| Crystal | Symmetry | System | measured | Theory | Remark | Highest Γ-point phonon frequency [1/cm] |
|---|---|---|---|---|---|---|
| RePt2Ni | P4/mmm | - | - | PET-OMat-S (machine-learned potential) | without LO-TO splitting | 183 |
| BaAl4 | I4/mmm | +4.5% biaxial (001) strain at constant perpendicular cell length | - | PET-MAD-S 1.6 (machine-learned potential) | without LO-TO splitting | 279 |
| hcp Co | P63/mmc | - | - | EAM (force field) | without LO-TO splitting | 360 |
| Sc2LuAlO6 | R3 | - | - | MACE-MPA-0 (machine-learned potential) | without LO-TO splitting | 634 |
| Sc2GeSiO7 | Cm | - | - | PBEsol | without LO-TO splitting | 1068 |
| KLaTi2O6 | Fm-3m | - | - | MACE-MPA-0 (machine-learned potential) | without LO-TO splitting | 826 |
| InBNSb | P3m1 | +1.2% biaxial strain in the (0001) plane | - | PBEsol | without LO-TO splitting | 848 |
| Cd5ZnS5Se | P2 | - | - | Stillinger-Weber (force field) | without LO-TO splitting | 416 |
| zinc-blende ZnS | - | (001) biaxial strain, ε = -3.6% | unstrained ZnS (F-43m): highest zone-centre phonon 278 cm⁻¹ (at 16 K, by Raman scattering) | LDA | without LO-TO splitting | 319 |
| chalcopyrite CuAlSe2 | - | +3% biaxial (001) strain at constant perpendicular cell length | - | PBEsol | without LO-TO splitting | 332 |
| FePt2 | I4/mmm | - | - | PBE | without LO-TO splitting | 254 |
| Co2GaAl | P4/mmm | - | - | PET-MAD-S 1.6 (machine-learned potential) | without LO-TO splitting | 386 |